DFT results

We ran MACE-MPA-0 (machine-learned potential) on Mg3Cd3SeS5 (P31m) and found that its atomic volume is 25 Å3/atom. When I substituting for Se in In2SeS (R3m) (1 in 7) is calculated with PBE+D3(BJ) (remark: doubtful), the energy of substitution is 0.7 eV. We ran PET-OMat-S (machine-learned potential) on ε-CoSi(001) surface (film 8.9 angstroms in thickness) and found that its surface energy per unit area is 1.9 J m⁻². When CuGaSTe(11-20) surface (R3m) (film 7.9 angstroms in thickness) is calculated with PBE+D3(BJ), the electron affinity χ is 4.1 eV. When alpha-CsCl(110) surface (film 11.5 angstroms in thickness) is calculated with HSE06@PBE, the valence band maximum below the vacuum level is 6.4 eV. Experimentally, CsCl (Pm-3m) has an ionisation energy of 7.71 eV (photoelectric threshold). We ran PBE on a neutral Ti vacancy (next to 6 N) in Ti3CN2 (P-3m1) (periodic cell with 24 atoms) and found that its D(E) averaged from about 0.4 eV below to about 0.4 eV above EF is 0.252 states/eV per atom. We ran PBE on the (10-10) surface of TaNbC2 (R-3m) (5.5 Å film) and found that its surface energy per unit area is 3.2 J m⁻². When In4HfGeSi2O14 (Cm) is calculated with MACE-MPA-0+D3(BJ) (machine-learned potential), the G_VRH is 45.58 GPa, the Hill Young's modulus EH is 120.4 GPa, the ω_max(Γ) of the simulation cell is 1008 cm^-1, the energy of mixing ΔE_mix (reference states: In2GeSiO7 and In2HfSiO7, both in space group Cm) is 10.72 meV atom⁻¹, the ν (Hill average) is 0.321 and the longitudinal sound velocity vl (polycrystalline) is 5.518 km/s. When Cu3TaSe3S (R3m) is calculated with PBEsol, the atomic volume is 21 Å3/atom. When substitutional N on the O site (next to 1 Cu) in Cu2ScAlO4 (P-3m1) (1 of 16 replaced) is calculated with PBEsol, the unit-cell parameter a is 3.031 angstrom, the c-axis length is 11.41 angstrom, the ⟨dNN⟩ at the dopant site is 1.772 angstrom and the relative variation of the volume per atom is 0.212 %. We ran PBE on Ce3HfO8 (Pm-3m) and found that its static k value is 43. When Al3PAs2 (Cc) is calculated with PBE (remark: doubtful: it includes the strain energy of another functional's geometry), the ΔHf is -0.5 eV/atom. We ran PBEsol on TaSiAs(100) surface (P4/nmm) (film 5.2 angstroms in thickness) and found that its average nearest-neighbor distance is 2.578 angstrom, its z_max − z_min of the slab's atomic positions is 3.497 angstrom and its smallest interatomic separation is 2.469 angstrom. We ran PBEsol on an ultrathin sheet of HfSn2Te4SSe and found that its ΔHf is -0.4 eV/atom. When a sheet of Zr2V2S3Se5 is calculated with PBEsol, the D(E) averaged from about 0.4 eV below to about 0.4 eV above EF is 0.450 states/eV per atom, the spin polarization ratio near the Fermi energy is 31.60 % and the largest on-site spin moment is 0.907 μ_B. When Co5ZnO8 (F-43m) is calculated with MACE-MPA-0 (machine-learned potential), the atomic volume is 10 Å3/atom. When tetragonal CsO2(100) surface (film 4.5 angstroms in thickness) is calculated with PBE+D3, the surface energy per unit area is 0.3 J m⁻². When a (010) slab of brookite (TiO2) (film 9.2 angstroms in thickness) is calculated with HSE06, the valence band maximum below the vacuum level is 9.0 eV. Experiment gives TiO2 (anatase, I41/amd) an ionisation energy of 7.3 eV (valence band maximum relative to vacuum). We ran PBE on a (001) slab of cuprostibite (Cu2Sb) (film 12.3 angstroms in thickness) and found that its work function is 4.5 eV. When a neutral W vacancy in Na2WO4 (Fd-3m) (56-atom cell) is calculated with vdW-DF-C09, the computed largest eigenvalue gap in the neighborhood of the Fermi level is 2.192 eV and the computed occupied-unoccupied gap is 2.192 eV. We ran r²SCAN on Cu2ZnGeTe4 (I-42m) and found that its unit-cell parameter a is 6.033 angstrom and its c-axis length is 11.96 angstrom. Experiment gives Cu2ZnGeTe4 (I-42m) a = 5.999, c = 11.918 Å (powder X-ray diffraction). We ran PBE on substitutional N on the O site (next to 4 Zn) in MgCdZn2O4 (R3m) (+0.75% biaxial strain in the (0001) plane (indexed on the ordered cell), 6.25% N doping) and found that its unit-cell parameter a is 3.364 angstrom, its c-axis length is 33.03 angstrom, its average of the 4 shortest interatomic distances from the doping site is 1.988 angstrom and its relative variation of the volume per atom is -0.114 %. We ran r²SCAN on HfNbCN (R3m) and found that its unit-cell parameter a is 3.181 angstrom and its c-axis length is 15.71 angstrom. When Ga substituting for Ge (next to 3 Ge and 1 Si) in Ge2Si (C2/m) (under +0.5% of biaxial strain in the (001) plane ({311} on the underlying cubic axes), 1 in 24) is calculated with PW91, the computed largest eigenvalue gap in the neighborhood of the Fermi level is 0.441 eV and the computed occupied-unoccupied gap is 0.000 eV.